Computed values

BeCdSeTe (space group Pmm2); HISS; theoretical min. direct gap 2.203 eV
Mg4CdZnO6 (space group No. 164), -0.8% uniaxial strain along [0001]; M06-HF; theoretical min. direct gap 11.72 eV
AgZn2BO4 (space group No. 121); HSE12; theoretical min. direct gap 3.644 eV; hole effective mass (harmonic mean over directions) 1.312 m₀
HfSnSSe3 (space group No. 156), at 2 GPa; HSE06+D3; theoretical min. direct gap 2.041 eV
Cu2ZnSnSe3Te (space group No. 8), +2.4% biaxial strain in the (001) plane; HSEsol+SOC (remark: doubtful); theoretical min. direct gap 0.233 eV
KLiHgTe2 (space group No. 119); r²SCAN; theoretical min. direct gap 0.980 eV
Bi2OS2 (space group No. 129), +3% biaxial strain in the (001) plane, other dimensions held; LAK; theoretical min. direct gap 1.438 eV [measured: Bi2OS2 (P4/nmm): optical gap 0.99 eV (from a Tauc plot that assumes a direct transition, at an unstated temperature, by diffuse reflectance, on a powder)]
B4P2AsSb (space group No. 115); MGGAC; theoretical min. direct gap 1.281 eV
RbCdYBr5Cl (space group No. 1), +1% uniaxial strain along [001]; HSE06; theoretical min. direct gap 4.670 eV
BTe (space group No. 42); r²SCANh; theoretical min. direct gap 3.262 eV
In4AlAs4Sb (space group No. 160); HSE06; theoretical min. direct gap 0.520 eV; hole effective mass (harmonic mean over directions) 0.098 m₀
Be4Se3O (space group No. 215), +2% uniaxial strain along [110]; HSE06; theoretical min. direct gap 2.554 eV
tetragonal platinum(II) sulfide, at 3 GPa; HSE06; theoretical min. direct gap 1.829 eV [measured: PtS (tetragonal, B17, P42/mmc): band gap 0.64 eV (polycrystal, thermal gap, p-type)]
CsK2BiF6 (space group No. 146), at 1.5 GPa; HSE06; theoretical min. direct gap 6.253 eV
Pb4SSe2Te (space group No. 65); HSE06; theoretical min. direct gap 0.713 eV
chalcopyrite beryllium silicon nitride, +1% biaxial strain in the (110) plane; r²SCANh; theoretical min. direct gap 4.932 eV